compound & symmetry & system & theory & remark & result & experiment \\
\hline
cubic Cs3AlF6 & Fm-3m & +1% uniaxial strain along [111] & DFT-PBEsol & without LO-TO splitting & highest optical phonon frequency at Γ 547 1/cm & - \\
RbCs5Br6 & P-3m1, no. 164 & - & DFT-PBEsol & - & stiffness matrix element C33 17.05 GPa; stiffness matrix element C44 9.86 GPa & - \\
thallium gallium telluride (TlGaTe2) & - & two-dimensional structure & revPBE & doubtful & valence band maximum below the vacuum level 4.58 eV & - \\
γ-lithium orthovanadate & - & - & DFT-HSE06 & - & calculated direct band gap 5.599 eV & Li3VO4 (Pmn21): optical gap 3.87 eV (single crystal, UV-visible transmission edge) \\
ZrBa2Si2O8 & P4bm, no. 100 & ε_biax = +3% in the (001) plane & PET-MAD-S 1.6 (machine-learned potential) & - & volume per atom 15.6 Å³ per atom & - \\
CSiO4 & P-6m2, no. 187 & - & DFT-PBEsol & doubtful & harmonic mean of the directional hole effective masses 1.843 m_e & - \\
Cd4Ni4Eu & P63/mmc, no. 194 & - & PBE+U & - & maximum local spin moment 6.720 μ_B & - \\
EuGeN2 & P3m1, no. 156 & ε_biax = +1% in the (0001) plane & DFT-PBEsol & - & volume per atom 15.5 Å³ per atom & - \\